First-principles data

[PBEsol] La6Ti3O2 (I4/mmm, #139) (remark: without LO-TO splitting): highest-frequency Γ mode without LO–TO splitting = 376 cm⁻¹
[vdW-DF-cx] chalcopyrite AgAlSe2 (I-42d): V/N = 24.9 Å^3/atom [experiment: volume = 23.83 Å³/atom (diffraction)]
[r²SCAN] GaAl3N4 (P3m1): a-axis length = 3.125 Å, c = 10.07 Å, density ρ = 4.028 g/cm³, mean nearest-neighbour (NN) spacing = 1.899 Å
[PET-MAD-S 1.6+D3(BJ) (machine-learned potential)] BeGaAlTe4 (I-4, #82): frequency of the lowest Γ-point optical mode (negative values denote imaginary frequencies) = 74.15 cm⁻¹
[HSE06] Ag2MgSiO4 (I-42m, #121): theoretical smallest direct gap = 2.573 eV, directionally averaged hole effective mass (harmonic mean) = 2.335 mₑ
[HSE06] IrCuAl4 (R-3m, #166): theoretical band gap = 0.00 eV
[HSE06] YBiO4 (C2/c): formation energy from the elements = -2.02 eV atom⁻¹
[PBEsol] MgSnO3 (R32) (remark: without LO-TO splitting): highest-frequency Γ mode without LO–TO splitting = 637 cm⁻¹